InHf3N2 in P63/mmc, (20-23) surface by DFT-r2SCAN → E$_{surf}$ 1.8 J m-2
TaScO$_4$ in I4$_1$md by DFT-r2SCAN → cell volume per atom 12 Å3/atom
orthorhombic RuMoP by r2SCAN+rVV10 → bulk elastic modulus 284 GPa
NiErSi$_3$ (131) surface in Cmmm by RPBE → DFT (RPBE) adsorption energy for C* 2.89 eV
CaC2-type BaC$_2$ by DFT-r2SCAN → net spin moment 0.0 μ_B/atom
Bi$_3$Ba$_5$O (010) surface in Pnma by the study of adsorption in HSE06 (starting from r2SCAN's structures) → adsorption energy E$_{ads}$ of H at the HSE06 level -0.502 eV
MnPt5Ga in P4/mmm by DFT-r2SCAN → maximum magnetic moment on an individual atom 4.04 Bohr magnetons, saturation magnetic polarisation J$_s$ 0.46 T, magnitude of the spin polarization at the Fermi level 1 %, lowest energy among non-FM spin configurations, referenced to FM 8 meV per magnetic atom
SnZr$_3$C in Cmcm by DFT-r2SCAN → elongation ratio of the Wulff shape 1, flatness of the Wulff polyhedron 1.17, percentage of total facet area from the dominant form in the equilibrium morphology 33.1 %, Wulff-shape surface energy Σγ_hkl A$_{hkl}$/ΣA_hkl 1.77 J m-2, nanoparticle formation energy (size 5 nm) -0.520 eV per atom, Wulff shape sphericity Ψ 0.93
cubic spinel In$_2$ZnO$_4$ by DFT-r2SCAN → bulk elastic modulus 157 GPa
La2I2Br in R-3m by r2SCAN+rVV10 → calculated density 5.68 g cm⁻³, energy above the lowest-energy combination of other phases 50 meV per atom, E$_{coh}$ per atom 4.16 eV per atom, density of states at the Fermi level 0.54 per eV per atom
H-type La2Si2O7 in P-1, (001) surface by DFT-r2SCAN → E$_{surf}$ 0.8 J m-2
Ti$_3$SiC (011) surface in Cmcm by DFT-r2SCAN → E$_{surf}$ 2.3 J m-2
Ca2HfO4 in Pbam by the study of doping limits (r2SCAN, against HSE06's band edges) → n-type dopability limit below the conduction-band minimum (CBM) 0.25 eV, p-type dopability limit above the valence band edge 1.47 eV
GaSiO$_3$ in C2/c by DFT-HSE06 → calculated E$_g$ 4.2 eV
Ga$_4$Pt$_2$Na (102) surface in Pnma by DFT-r2SCAN → E$_{surf}$ 0.8 J m-2
6H-perovskite MgBa$_3$Sb$_2$O$_9$ by a hybrid's calculation of manganese's light (HSE06 ΔSCF on r2SCAN+U's structure, scaled to measurement) → Mn²⁺ emission energy 2.144 eV
PbNi$_2$Sc$_2$ (010) surface in Cmmm by RPBE → DFT (RPBE) adsorption energy for H* -0.771 eV, CO adsorption energy using the revised PBE functional of Hammer, Hansen and Nørskov -1.67 eV, DFT-RPBE adsorption energy of atomic hydrogen minus that of CO 0.90 eV
ReMoV$_2$ (210) surface in Fm$\bar{3}$m by DFT-r2SCAN → WF 4.2 eV
Hf$_2$K$_2$O$_5$ in Pnna by DFT-HSE06 → calculated minimum direct band gap 6.15 eV, calculated band gap with SOC 6.11 eV
Fe$_5$Ni$_2$Li$_5$O$_{12}$ in C2 by r2SCAN+U → maximum magnetic moment on an individual atom 3.98 Bohr magnetons, saturation magnetic polarisation J$_s$ 0.00 T, lowest energy among non-FM spin configurations, referenced to FM -80 meV per magnetic atom
Li3ScO3 in R-3 by DFT-r2SCAN → bulk elastic modulus 110 GPa
Hf5Ge4 in Pnma by DFT-r2SCAN → rigidity modulus 80 GPa, Young's modulus 200 GPa
In$_2$GeTe in I$\bar{4}$2d by the Wannier-Mott model (on r2SCAN's masses and permittivity) (remark: by the Wannier-Mott model) → calculated binding energy of the exciton associated with the optical gap 0.00 eV
ZrNa$_2$Te$_3$ in C2/m by DFT-r2SCAN → formation energy from the elements -1.1 eV per atom
Co2Al in P-3m1, (0001) surface by DFT-r2SCAN → WF 4.2 eV
TaZr$_7$Hf$_8$O$_{32}$ in P1 by DFT-r2SCAN → formation energy from the elements -3.7 eV per atom
Sc4Te2Se in R-3m by DFT-r2SCAN → calculated density 4.98 g cm⁻³, energy above the lowest-energy combination of other phases 132 meV per atom, E$_{coh}$ per atom 4.50 eV per atom, density of states at the Fermi level 0.78 per eV per atom
BaHfB$_2$O$_6$ in R$\bar{3}$ by DFT-r2SCAN → net spin moment 0.0 μ_B/atom
anti-CdI2-type Ti$_2$O by DFT-PBEsol → rigidity modulus 110 GPa, Young's modulus 279 GPa
InSbO$_4$ in Cmmm by DFT-r2SCAN → calculated density 6.76 g cm⁻³, energy above the lowest-energy combination of other phases 24 meV per atom, E$_{coh}$ per atom 4.42 eV per atom [experiment: InSbO4 (tetragonal, P42/mnm): density = 6.89 g/cm³ (calculated from lattice parameters)]
Sc2AlHf2N3 in P63/mmc by DFT-r2SCAN → formation energy from the elements -1.7 eV per atom
Sn$_3$BaO$_4$ in P$\bar{6}$2c by r2SCAN for the defects, against the other code's G0W0 band edges → p-type doping limit above the G0W0 VBM 0.79 eV, n-type doping limit below the G0W0 CBM 0.48 eV